Calculated properties

According to r²SCAN, BiCuOSe in P4/nmm has a volume of 17.3 Å³ per atom.
According to r2SCAN+rVV10, CrPSeS3 in C2/m has a volume of 21.3 Å³ per atom.
According to r²SCAN, BaZn2O3 in Immm has a volume of 13.3 Å³ per atom.
According to r²SCAN, Ba5Au2O8 in I4/mmm has a volume of 17.5 Å³ per atom.
According to r²SCAN, Sr2(CN2)Cl2 in C2/m has a volume of 21.2 Å³ per atom. When Sr2(CN2)Cl2 (C2/m) is measured, the volume is 20.98 Å³/atom (diffraction).
According to r²SCAN, ZnP4 in P41212 has a volume of 18.3 Å³ per atom.
At the r2SCAN+rVV10 level, Y4GeTe4 in C2/m shows a volume of 31.1 Å³ per atom.
According to r2SCAN+U, InCrSbO6 in P42nm has a volume of 11.3 Å³ per atom.
According to r2SCAN+U, Ba2CoTeO6 in Fm-3m has a volume of 13.6 Å³ per atom.
According to r2SCAN+U, V4O9 in Pnma has a volume of 11.6 Å³ per atom. As measured, it has a volume of 11.76 Å³/atom (diffraction).
According to r²SCAN, TlTaWO6 in Ima2 has a volume of 15.7 Å³ per atom.
At the r²SCAN level, pyrite-type RuS2 in Pa-3 shows a volume of 14.9 Å³ per atom. Experiment gives it a volume of 14.72 Å³/atom (diffraction).
At the r²SCAN level, La2Hf2O7 in P21 shows a volume of 14.2 Å³ per atom.
At the r2SCAN+rVV10 level, ZnMnAl4Se8 in P-4 shows a volume of 24.2 Å³ per atom.
At the r²SCAN level, SrSeO3 in Pnma shows a volume of 15.3 Å³ per atom. Experiment gives SrSeO3 (P21/m) a volume of 15.29 Å³/atom (295 K, diffraction).
According to r²SCAN, LaMg2VN4 in Pmn21 has a volume of 14.0 Å³ per atom.
At the r²SCAN level, BiCuW2O8 in P-1 shows a volume of 13.3 Å³ per atom. In experiments on BiCuW2O8 (P1), the volume is 13.12 Å³/atom (diffraction).
According to r²SCAN, RhSe2 in Pnma has a volume of 19.7 Å³ per atom. Measurements on RhSe2 (Pa-3) find a volume of 17.84 Å³/atom (diffraction).
According to r2SCAN+U, BaCoTeO5 in C2/c has a volume of 14.5 Å³ per atom.
According to r2SCAN+rVV10, MgMnGa4Se8 in P-4 has a volume of 24.9 Å³ per atom.
According to r2SCAN+rVV10, BiSbOS2 in P4/nmm has a volume of 20.8 Å³ per atom.
At the r²SCAN level, BaCO3 in R3m shows a volume of 15.0 Å³ per atom. As measured, BaCO3 (Pnma) has a volume of 15.19 Å³/atom (diffraction).
At the r2SCAN+U level, CoGa(BO3)2 in R-3 shows a volume of 8.2 Å³ per atom.
According to r2SCAN+rVV10, Ge3SeS2 in P21/m has a volume of 21.7 Å³ per atom.